SrMn$_{2}$As$_{2}$ (I4/mmm), 0.5 GPa by r2SCAN (remark: without LO-TO splitting) -> top optical phonon 246 cm-1
Li$_{3}$BrICl (Cc) by HSE06 -> calculated smallest direct gap 5.478 eV
Al$_{3}$GaS$_{2}$Se$_{4}$ (Cm) by PBEsol+D3(BJ) -> hole mass (harmonic mean over directions) 0.483 m_e
Ni$_{3}$Zn$_{3}$Si (R-3m), in the Ni$_{3}$Zn$_{3}$Ga lattice by r2SCAN+rVV10 -> net moment 0.00 μB/atom
TlGa$_{2}$Al$_{3}$As$_{6}$ (P3m1) by HSE06 -> calculated smallest direct gap 0.793 eV, hole mass (harmonic mean over directions) 0.207 m_e
In4BAsP2Sb2 (Cm) by PBEsol -> bulk modulus 61 GPa
Ba$_{3}$InN$_{3}$ (P6$_{3}$/m) by r2SCAN -> hole mass (harmonic mean over directions) 1.022 m_e
Zr$_{2}$Mo$_{2}$C$_{3}$ (R-3m) by r2SCAN+rVV10 -> density of states within about 0.2 eV of the Fermi level 0.362 states/eV per atom
scandium aluminate (ScAlO$_{3}$) (P2$_{1}$/m), under biaxial strain of +1.5% in the (100) plane by r2SCAN -> volume 12.0 Å³/atom; vs experiment: unstrained ScAlO3 (Pnma): volume 9.30 Å³/atom (diffraction)
RhPt$_{2}$Ge$_{2}$ (P-3m1) by vdW-DF3-opt1 -> volume 16.4 Å³/atom
GaBNP (Pmc2$_{1}$) by r2SCAN -> energy of formation -0.37 eV/atom
diniobium carbide (Nb$_{2}$C) (P-3m1) by r2SCAN -> lattice constant a 3.133 Å, lattice constant c 4.982 Å, density 7.754 g/cm³, mean distance to the nearest neighbour 2.197 Å, shortest distance from Nb to its first shell of neighbours 2.197 Å, longest distance from Nb to its first shell of neighbours 2.197 Å; vs experiment: a = 3.128, c = 4.974 Å (Mo2C type, pseudohexagonal), density 7.85 g/cm³ (Mo2C type, x-ray)
LiNbOsSi (F-43m) by PBEsol -> bulk modulus 207 GPa
manganese telluride (MnTe) (Cmc2$_{1}$) by DD-RSH-CAM -> largest spin moment on one atom 4.632 μB; vs experiment: MnTe (NiAs type, P63/mmc): ordered moment 5 μB (for Mn)
HfNbCSb (P63mc) by PBEsol -> energy of formation -0.68 eV/atom
Zr$_{3}$VIn$_{2}$C$_{2}$ (P3m1) by HSE06 -> energy of formation -0.70 eV/atom
CsMgSbBr$_{6}$ (P312) by HSE06 -> volume 40.3 Å³/atom
Cs3KPt2H4 (P-4m2) by LDA -> volume 25.7 Å³/atom
RuNi$_{2}$Cu (P-6m2), under biaxial strain of -0.5% in the (11-20) plane by HSE06 -> volume 11.6 Å³/atom
Sb3S2 (R-3m) by PET-OMAD-S (machine-learned potential) -> lowest optical phonon at the zone centre (negative if imaginary) 39.93 cm⁻¹
RaMgSbH (P3m1) by PBEsol -> bulk modulus 35 GPa
B$_{4}$N$_{2}$PAs (P3m1), 12 GPa by r2SCAN -> volume 8.8 Å³/atom
MnCoGa (I4mm) by rev-vdW-DF2 -> density of states within about 0.2 eV of the Fermi level 1.020 states/eV per atom, mean Fermi velocity 2.237 10⁵ m/s, spin polarisation near the Fermi level -48.36 %, largest spin moment on one atom 2.888 μB
Ca$_{3}$BSbO$_{3}$ (P6$_{3}$/mmc) by r2SCAN -> lowest optical phonon at the zone centre (negative if imaginary) 74.76 cm⁻¹, mean lattice thermal conductivity at 300 K 2.815 W/(m K), lattice thermal conductivity across the c axis at 300 K 2.609 W/(m K), mean lattice thermal conductivity at 300 K with a single isotope of each element 2.847 W/(m K)
InGeAsS (P3m1) by PET-OMAD-S+D3(BJ) (machine-learned potential) -> shear modulus (Hill average) 23.47 GPa, Young's modulus (Hill average) 58.41 GPa, elastic constant C11 95.13 GPa, elastic constant C12 23.69 GPa, elastic constant C13 20.83 GPa, elastic constant C33 44.43 GPa
BaZrAsPO$_{8}$ (Cm) by r2SCAN+rVV10 (remark: doubtful) -> hole mass (harmonic mean over directions) 4.299 m_e
PbTe$_{2}$ (I4/mcm) by HSE06 -> density of states within about 0.4 eV of the Fermi level 0.064 states/eV per atom
Rb$_{2}$SBr$_{6}$ (Fm-3m) by v2-sregTM (remark: doubtful) -> hole mass (harmonic mean over directions) 1.246 m_e
Ti$_{2}$Mo (I4/mmm) by vdW-DF-cx -> density of states within about 0.2 eV of the Fermi level 1.637 states/eV per atom, mean Fermi velocity 2.585 10⁵ m/s
Sc$_{6}$InAlN$_{8}$ (R3m) by HSE06 -> calculated band gap 1.35 eV
titanium diselenide (TiSe$_{2}$) (P6$_{3}$mc), under biaxial strain of +1.6% in the (0001) plane by optB88-vdW -> density of states within about 0.2 eV of the Fermi level 0.331 states/eV per atom, energy relative to the unstrained cell 4.515 meV/atom, mean in-plane stress, positive in tension 1.999 GPa
Fe$_{2}$InB$_{2}$ (Cmmm), in the Fe$_{2}$AlB$_{2}$ lattice by HSE06 -> lowest optical phonon at the zone centre (negative if imaginary) 170.0 cm⁻¹